Simulation summary

With HSE06, we obtain for KNaNb2Te4 in Pnnm a calculated least direct gap of 0.88 eV and a calculated band gap with spin-orbit coupling of 0.76 eV.
With r²SCAN+rVV10, we obtain for trigonal Cs3CaSn2Br9 in P-3c1 a calculated least direct gap of 2.37 eV.
With HSE06, we obtain for LaCuSe2 in P21/c a calculated least direct gap of 1.72 eV and a calculated band gap with spin-orbit coupling of 1.65 eV.
Calculations on monoclinic Sr4BiO7 in P2_1 with HSE06 yield a calculated least direct gap of 2.41 eV.
Calculations on LaZn3As3 in P63/mmc with r²SCAN yield a calculated least direct gap of 0.82 eV.
In the lab, Cd0.2Zn0.8Se (alloy, zincblende, F-43m) shows a band gap of 2.37 eV (film, 300 K, spectroscopic ellipsometry). With HSE06, we obtain for tetragonal ordered Cd0.2Zn0.8Se in I-4 a calculated least direct gap of 2.18 eV and a calculated band gap with spin-orbit coupling of 2.04 eV.
With HSE06, we obtain for orthorhombic SrNb2Se4 in Cmm2 a calculated least direct gap of 1.21 eV and a calculated band gap with spin-orbit coupling of 1.07 eV.
Calculations on Ga2SeS in C2/c with HSE06 yield a calculated least direct gap of 1.90 eV, a calculated band gap with spin-orbit coupling of 1.88 eV, a density of 3.99 g/cm³ and an energy above competing phases of 216 meV/atom.